Simulation summary

rVV10 gives VHfI6 (C2/m) (under biaxial strain of +0.75% in the (0001) plane) a net magnetization of 0.0 μB/atom.
DFT (PBEsol) predicts that MoSrF6 (I4/m) (-1% axial strain in the [110] direction) has a net magnetization of 0.2 μB/atom.
DFT-LDA predicts that Fe2MnSi (Fm-3m) (-1.5% axial strain in the [001] direction) has a net magnetization of 0.7 μB/atom. In the lab, unstrained Fe2MnSi (Fm-3m) shows a saturation moment per atom of 0.65 μB (magnetization).
DFT-LDA predicts that Cu5Co (Cmmm) has a net magnetization of 0.2 μB/atom.